Computed values

AgBiSSe [P2₁/m, monoclinic] by DFT (PBEsol) → a-axis lattice constant 6.724 Å, lattice parameter b 4.060 Å, lattice parameter c 7.026 Å, density 7.903 g/cm^3, average nearest-neighbor distance 2.770 Å, β (conventional cell) 110.4 deg
orthorhombic BaI2 [Pnma] by DFT (PBE) → a-axis lattice constant 8.990 Å, lattice parameter b 5.443 Å, lattice parameter c 10.87 Å, density 4.885 g/cm^3, average nearest-neighbor distance 3.552 Å, smallest first-neighbour distance of iodine 3.534 Å [experiment: a = 8.922, b = 5.304, c = 10.695 Å (quoted from Brackett et al., on the paper's own axes), density = 5.15 g/cm³ (orthorhombic, 298 K)]
AuNiO₂ [P4̄m2, tetragonal], under uniaxial strain of +2.4% in the [110] direction by DFT (PBEsol) → a-axis lattice constant 2.932 Å, lattice parameter c 11.03 Å, density 10.08 g/cm^3, average nearest-neighbor distance 1.983 Å, smallest first-neighbour distance of gold 2.144 Å, maximum first-shell bond length around gold 2.149 Å
ErCr₆Pb₆ [Cmmm, orthorhombic] by DFT (PBE) → a-axis lattice constant 5.911 Å, lattice parameter b 9.792 Å, lattice parameter c 9.613 Å
Ti₃Ni₃Ga₂B [Amm2, orthorhombic] by DFT (PBEsol) → a-axis lattice constant 2.992 Å, lattice parameter b 11.47 Å, lattice parameter c 6.621 Å, density 6.867 g/cm^3, average nearest-neighbor distance 2.317 Å
Ba₂TiSnO₆ [Amm2, orthorhombic], under uniaxial strain of +2.4% in the [100] direction by DFT (PBEsol) → a-axis lattice constant 8.236 Å, lattice parameter b 5.731 Å, lattice parameter c 5.749 Å, density 6.576 g/cm^3, average nearest-neighbor distance 2.128 Å, smallest first-neighbour distance of tin 2.027 Å
IrPtO₄ [P3̄m1, trigonal], (0001)-plane biaxial strain: -0.8% by PBE+D3(BJ) → a-axis lattice constant 3.119 Å, lattice parameter c 8.443 Å, density 10.53 g/cm^3, average nearest-neighbor distance 2.030 Å, smallest first-neighbour distance of oxygen 2.021 Å, maximum first-shell bond length around oxygen 2.039 Å
NiO [R3̄m, rhombohedral], under uniaxial strain of -1% in the [112̄0] direction by DFT (PBEsol) → a-axis lattice constant 2.922 Å, lattice parameter c 7.123 Å, density 7.111 g/cm^3, average nearest-neighbor distance 2.056 Å, smallest first-neighbour distance of nickel 2.056 Å, maximum first-shell bond length around nickel 2.063 Å [experiment: unstrained NiO (NaCl type, rhombohedrally distorted, R-3m): a = 4.18 Å; unstrained NiO (trigonal, R-3m): density = 6.79 g/cm³ (296 K, X-ray density)]
BaFe₂GeO₆ [Cc, monoclinic] by PBE+U → a-axis lattice constant 10.90 Å, lattice parameter b 9.451 Å, lattice parameter c 5.560 Å, β (conventional cell) 108.2 deg
CdMnV2O6 [Pc] by PBE+U → a-axis lattice constant 7.705 Å, lattice parameter b 5.281 Å, lattice parameter c 5.340 Å, β (conventional cell) 90.10 deg
LiLa2ZnIn2 [P-6m2] by DFT (PBE) → a-axis lattice constant 4.946 Å, lattice parameter c 7.480 Å, density 6.076 g/cm^3, average nearest-neighbor distance 3.040 Å
BaHg₂Si₂Se₇ [Pc, monoclinic] by DFT (PBEsol) → a-axis lattice constant 7.108 Å, lattice parameter b 7.589 Å, lattice parameter c 14.46 Å, density 5.484 g/cm^3, average nearest-neighbor distance 2.423 Å, β (conventional cell) 117.0 deg